Simulation summary

PET-MAD-S 1.6+D3(BJ) (machine-learned potential) gives HfSnO₄ (space group Cmmm, no. 65) a wavenumber of the lowest-lying optical phonon at the Brillouin zone centre (negative if imaginary) of 114.5 cm^-1.

GGA-PBEsol predicts that tetragonal zirconium oxide sulfide (space group P4/nmm, no. 129) (-3% axial strain along [110] at fixed cross-section) has a wavenumber of the lowest-lying optical phonon at the Brillouin zone centre (negative if imaginary) of 173.0 cm^-1.

GGA-PBEsol gives AgCu2Sb (space group F-43m) (at 4 GPa) a wavenumber of the lowest-lying optical phonon at the Brillouin zone centre (negative if imaginary) of 78.67 cm^-1.

GGA-PBE gives ordered Sn₀.₁₂₅Ge₀.₁₂₅Si₀.₇₅ (space group R3m, no. 160) a wavenumber of the lowest-lying optical phonon at the Brillouin zone centre (negative if imaginary) of 88.38 cm^-1.

SevenNet-0+D3(BJ) (machine-learned potential) gives ordered MgSe₀.₇₅Te₀.₂₅ (space group P3m1, no. 156) a wavenumber of the lowest-lying optical phonon at the Brillouin zone centre (negative if imaginary) of 37.87 cm^-1.

GGA-PBEsol gives rhombohedral scandium(III) fluoride (space group R3̄c, no. 167) a wavenumber of the lowest-lying optical phonon at the Brillouin zone centre (negative if imaginary) of 24.14 cm^-1, a one-third of the trace of the high-frequency dielectric tensor of 2.259, a polarization-averaged long-wavelength refractive index of 1.503 and a birefringence n_∥ − n_⊥ relative to the optic axis of 0.001. When ScF3 (Pm-3m) is measured, the refractive index is 1.4 (single crystal, refractometry at 589 nm).

PET-OMat-S (machine-learned potential) gives TaRuIrCo (space group Pmmm) a wavenumber of the lowest-lying optical phonon at the Brillouin zone centre (negative if imaginary) of 115.9 cm^-1.

PET-OMAD-S (machine-learned potential) gives a freestanding sheet of zirconium(IV) selenide (ZrSe₂) a wavenumber of the lowest-lying optical phonon at the Brillouin zone centre (negative if imaginary) of 110.9 cm^-1.

GGA-PBEsol predicts that Sr2ZrPbO6 (space group Fm-3m) has a wavenumber of the lowest-lying optical phonon at the Brillouin zone centre (negative if imaginary) of -188.3 cm^-1, a one-third of the trace of the high-frequency dielectric tensor of 4.809, a polarization-averaged long-wavelength refractive index of 2.193 and a birefringence n_∥ − n_⊥ relative to the optic axis of 0.000.

GGA-PBE predicts that alpha-sodium aluminum dioxide (space group R3̄m, no. 166) (under biaxial strain of +2.4% in the (0001) plane, other dimensions fixed) has a wavenumber of the lowest-lying optical phonon at the Brillouin zone centre (negative if imaginary) of 177.9 cm^-1, a one-third of the trace of the high-frequency dielectric tensor of 3.033, a polarization-averaged long-wavelength refractive index of 1.742 and a birefringence n_∥ − n_⊥ relative to the optic axis of -0.081. When unstrained NaAlO2 (Pna21) is measured, the refractive index is 1.566 (at 589 nm).

GGA-PBEsol predicts that ordered W₀.₅Mo₀.₅ (space group Cmmm, no. 65) (uniaxial strain ∥ [001]: +1.5%) has a wavenumber of the lowest-lying optical phonon at the Brillouin zone centre (negative if imaginary) of 137.3 cm^-1.

GGA-PBE predicts that trigonal tellurium (space group P3₁21, no. 152) (under biaxial strain of +2% in the (0001) plane, other dimensions fixed) has a wavenumber of the lowest-lying optical phonon at the Brillouin zone centre (negative if imaginary) of 78.79 cm^-1.